Sr₂FeAuS₄ (Cmcm, #63)
functional: r²SCAN
formation energy per atom: -1.33 eV atom⁻¹

Li6MgSe4 (P-42m)
functional: r²SCAN
rigidity modulus: 25 GPa
Young's modulus of elasticity: 60 GPa

Mn₃MoO₆ (R3̄, #148)
functional: HSE06
calculated direct band gap: 1.64 eV

PdH (Fm-3m)
functional: r2SCAN+rVV10
volume per atom: 8.5 Å³/atom
experiment: volume = 8.12 Å³/atom (diffraction)

Zr2Ge (P6222)
functional: r²SCAN
formation energy per atom: -0.79 eV atom⁻¹

BeSiN₂ (Pmc2₁, #26)
functional: the RPA on the bulk modulus (on r2SCAN's orbitals)
random phase approximation (RPA) bulk modulus B: 241 GPa

SrFeAlGe₂ (P3m1, #156)
functional: r²SCAN
highest magnetic moment on any atom: 3.14 μ_B
saturation magnetisation μ_0M_s: 0.00 T
energy advantage of parallel spin alignment over the best alternative arrangement: -172 meV per magnetic atom

MoSiC2 (R3m)
functional: r²SCAN
compression modulus: 273 GPa

LuBiSnO₆ (P1̄, #2)
functional: r2SCAN+rVV10
formation energy per atom: -2.14 eV atom⁻¹

Na₂HgO₂ (I4/mmm, #139)
functional: AFQMC on cohesion (with the RPA's size correction)
AFQMC cohesive energy: 2.84 eV atom⁻¹
relative correlation contribution to the cohesive energy: 56 %

BaRu₂O₇ (Ama2, #40)
functional: HSE06
calculated bandgap: 0.48 eV

Na2CrN2 (Ibam), (110) surface
functional: PBEsol
surface energy: 0.51 J/m2